First-principles data

AlCu$_2$Pt (R-3m, #166) was studied in PET-OMat-S (machine-learned potential), where its volume equals 13.3 Å³ per atom.
Zn$_7$CdTe$_8$ (R3m, #160) (+1% biaxial strain in the (0001) plane) was studied in PET-OMAD-S (machine-learned potential), where its volume equals 29.1 Å³ per atom.
Within SevenNet-l3i5 (machine-learned potential), GeSnO$_4$ (Cmmm, #65) (-1.5% uniaxial strain along [010]) is found to have a volume of 11.0 Å³ per atom.
Within DFT-LDA, CoRh (P4/mmm, #123) is found to have a volume of 11.5 Å³ per atom.
Within MACE-MPA-0 (machine-learned potential), Ni$_2$GeSi (P2$_1$/m, #11) (+0.8% biaxial strain in the (100) plane) is found to have a volume of 13.0 Å³ per atom.
Within DFT (PBEsol), ZnCdO$_2$ (P-4m2, #115) is found to have a volume of 13.9 Å³ per atom.
EuRh8CoSi2 (I41/amd) was studied in PBE+U, where its volume equals 15.2 Å³ per atom.
Within DFT (PBEsol), BiFeSrPbO$_6$ (F-43m, #216) (at 3 GPa) (remark: not the ground state) is found to have a volume of 13.1 Å³ per atom.
Within GFN1-xTB (tight binding), Mo$_3$WS$_6$Se$_2$ (Cm, #8) (remark: doubtful: it relaxed to a cell whose proportions differ from the given one's by over 8%) is found to have a volume of 18.1 Å³ per atom.
LaYSc2O6 (Cm) was studied in SevenNet-0 (machine-learned potential), where its volume equals 13.6 Å³ per atom.
NbTaK$_2$O$_6$ (P4/mmm, #123) was studied in SevenNet-0 (machine-learned potential), where its volume equals 13.2 Å³ per atom.
Within PET-OMat-S (machine-learned potential), TiSiO$_4$ (Cmmm, #65) (-0.75% biaxial strain in the (010) plane) is found to have a volume of 9.2 Å³ per atom.
Sn$_2$GeSiO$_8$ (Cmmm, #65) (-1.5% biaxial strain in the (010) plane) was studied in MACE-MPA-0 (machine-learned potential), where its volume equals 10.4 Å³ per atom.
Within DFT (PBE), AgCoMn₂Sb₂ (R3m) is found to have a volume of 19.1 Å³ per atom.
CdI2-type HfSe$_2$ (-0.5% uniaxial strain along [11-20]) was studied in PET-OMat-S+D3(BJ) (machine-learned potential), where its volume equals 24.2 Å³ per atom.
Y$_2$GaScN$_4$ (P-42m, #111) was studied in PET-OMat-S (machine-learned potential), where its volume equals 15.7 Å³ per atom.
Within PET-OMAD-S (machine-learned potential), CdSeO$_3$ (Pnma, #62) (+2.4% biaxial strain in the (010) plane) is found to have a volume of 13.7 Å³ per atom. In the lab, unstrained CdSeO3 (Pnma) shows a volume of 13.43 Å³/atom (298 K, diffraction).
Within DFT (PBEsol), YNaO$_2$ (R-3m, #166) is found to have a volume of 13.7 Å³ per atom. Experiment gives YNaO2 (C2/c) a volume of 13.62 Å³/atom (diffraction).
Within DFT (PBEsol), Ta$_2$Si$_3$C$_5$ (R3m, #160) is found to have a volume of 11.8 Å³ per atom.
V$_2$CsP$_2$ (I4/mmm, #139) was studied in DFT (PBEsol), where its volume equals 22.1 Å³ per atom.
wurtzite GaAs (P6$_3$mc, #186) was studied in DFT (PBE), where its volume equals 24.0 Å³ per atom. In experiments on GaAs (F-43m), the volume is 22.59 Å³/atom (diffraction).
Within optB88-vdW, HfPtS4 (P2/m) (+0.8% biaxial strain in the (001) plane) is found to have a volume of 20.8 Å³ per atom.
Ag2Te (F-43m) (at 0.5 GPa) was studied in DFT (PBE), where its volume equals 24.2 Å³ per atom. Experiment gives Ag2Te (P21/c) at ambient pressure a volume of 22.61 Å³/atom (diffraction).
metacinnabar (HgS) was studied in DFT (r2SCAN), where its volume equals 26.2 Å³ per atom. Experiment gives HgS (F-43m) a volume of 25.05 Å³/atom (diffraction).
SnGe (R-3m, #166) (+2.25% uniaxial strain along [11-20]) was studied in PET-MAD-S 1.6 (machine-learned potential), where its volume equals 29.3 Å³ per atom.
Within rev-vdW-DF2, GaTe (R3m, #160) is found to have a volume of 30.7 Å³ per atom. When GaTe (C2/m) is measured, the volume is 29.94 Å³/atom (diffraction).
In2ZrN2S2 (P-6m2) was studied in BLYP, where its volume equals 19.1 Å³ per atom.
β-Ge3N4 (P63/m) (-1.2% biaxial strain in the (0001) plane) was studied in DFT (PBEsol), where its volume equals 12.3 Å³ per atom.
TiTaCo2 (Pmm2) was studied in SevenNet-0 (machine-learned potential), where its volume equals 13.9 Å³ per atom.
Al$_3$TiNi$_4$ (Im-3m, #229) was studied in PET-OMat-S (machine-learned potential), where its volume equals 12.4 Å³ per atom.
SnTiZr$_2$S$_8$ (C2/c, #15) was studied in PET-OMat-S+D3(BJ) (machine-learned potential), where its volume equals 21.9 Å³ per atom.
Within DFT-LDA, α-MoO$_3$ (Pnma, #62) is found to have a volume of 11.9 Å³ per atom. As measured, it has a volume of 12.68 Å³/atom (293 K, diffraction).